* Mg2ZnO3, slab model of the (10-10) surface, about 10 Å thick ({211} on the underlying cubic axes), with Cu for the outermost Mg: PBE+D3 work function φ 5.9 eV
* rock-salt lutetium bismuthide, (001)-oriented surface, 15.6 Å film: revPBE+D3(BJ) work function φ 3.9 eV
* hexagonal Ta2NbC3 (P-62m, hexagonal), (10-11)-oriented surface, 10.0 Å film: optB88-vdW work function φ 5.0 eV
* tetragonal manganese distannide (MnSn2) (I4/mcm, tetragonal), (101)-oriented surface, 6.2 Å film: DFT (LDA) work function φ 4.5 eV
* orthorhombic iron diantimonide (FeSb2) (Pnnm, orthorhombic), (010)-oriented surface, 6.4 Å film: DFT-r2SCAN (remark: doubtful) work function φ 4.8 eV
* rhombohedral Ti2CN (R-3m, rhombohedral), (10-10)-oriented surface, 4.3 Å film: DFT-PBEsol work function φ 4.0 eV
* WMoTe3S, ultrathin sheet: DFT-PBE (remark: doubtful) work function φ 4.9 eV
* nisbite (nickel diantimonide), (010)-oriented surface, 6.3 Å film: DFT (LDA) work function φ 4.6 eV
* PtNiGeSi (Pmn21), (100) surface, 7.0 Å film: RPBE work function φ 4.5 eV
* monoclinic Ta2WMo2 (C2/m, monoclinic), (100)-oriented surface, 19.6 Å film: DFT-PBE work function φ 4.0 eV
* rhombohedral Zr2NC (R-3m, rhombohedral), (11-20)-oriented surface, 9.8 Å film: PW91 work function φ 2.7 eV
* orthorhombic Ru2CoAl3 (Cmmm, orthorhombic), (100)-oriented surface, 8.3 Å film: rev-vdW-DF2 work function φ 4.9 eV
* tetragonal Cr2In (I4/mmm, tetragonal), (110)-oriented surface, 8.5 Å film: DFT-r2SCAN work function φ 4.7 eV
* cubic cadmium selenide (CdSe) (Fm-3m, cubic), (110)-oriented surface, 16.0 Å film: DFT-PBEsol work function φ 5.0 eV
* tetragonal WTiO4 (I-4m2, tetragonal), (100)-oriented surface, 7.8 Å film: DFT-PBEsol work function φ 3.9 eV
* monoclinic molybdenum ditelluride (MoTe2) (P2_1/m, monoclinic), ultrathin sheet, 1 layer: DFT (LDA) work function φ 4.7 eV; vs lab value: MoTe2 (1T' (monoclinic), P21/m): work function 4.5 eV (film, UPS)
* orthorhombic hafnium digermanide (HfGe2) (Cmcm, orthorhombic), (010)-oriented surface, 7.4 Å film: DFT-PBEsol work function φ 4.2 eV
* IrNiGeSi (Pmn21), (100) surface, 3.5 Å film: WC work function φ 4.7 eV
* trigonal Pt2Al3 (P-3m1, trigonal), (10-10)-oriented surface, 14.6 Å film: DFT (LDA) work function φ 4.6 eV
* cubic ordered NiGa0.5Al0.5 (Fm-3m, cubic), (110)-oriented surface, 4.1 Å film: WC work function φ 4.7 eV
* tetragonal YVAl6 (I4mm, tetragonal), (100)-oriented surface, 4.0 Å film: DFT (LDA) work function φ 4.0 eV
* C40 niobium disilicide (P6_222, hexagonal), (0001)-oriented surface, 6.6 Å film: DFT-r2SCAN work function φ 4.1 eV; vs lab value: NbSi2 (P6222): work function 4.18 eV (298 K)
* tetragonal tin antimonide (SnSb) (I-4m2, tetragonal), (100)-oriented surface, 14.9 Å film: AM05 work function φ 4.1 eV
* orthorhombic WMo2 (Fmmm, orthorhombic), (001)-oriented surface, 13.3 Å film: DFT-PBEsol work function φ 4.6 eV
* KFe2As2 (I4/mmm), (101) surface, 3.6 Å film: AM05 work function φ 4.0 eV
* hexagonal HfSe (P-6m2, hexagonal), (11-20)-oriented surface, 5.2 Å film: DFT (LDA) work function φ 3.9 eV
* Pt2Ga3, (0001) film, about 10 Å thick: DFT-r2SCAN work function φ 4.3 eV
* hcp copper, (0001)-oriented surface, 10.3 Å film: MS2 work function φ 4.9 eV; vs lab value: Cu (Fm-3m): work function 4.7 eV (approximate value, photoelectric)
* cubic TaTi (Pm-3m, cubic), (110)-oriented surface, 9.3 Å film: rev-vdW-DF2 work function φ 4.7 eV
* titanium (Ti), slab model of the (11-20) surface, about 7 Å thick, with Ni for the outermost Ti: DFT-PBEsol work function φ 4.6 eV
* monoclinic Zr2TiNbN4 (C2/m, monoclinic), (010)-oriented surface, 6.3 Å film: DFT-PBEsol work function φ 2.7 eV
* rock-salt lanthanum antimonide, (110)-oriented surface, 11.4 Å film: DFT-r2SCAN work function φ 3.6 eV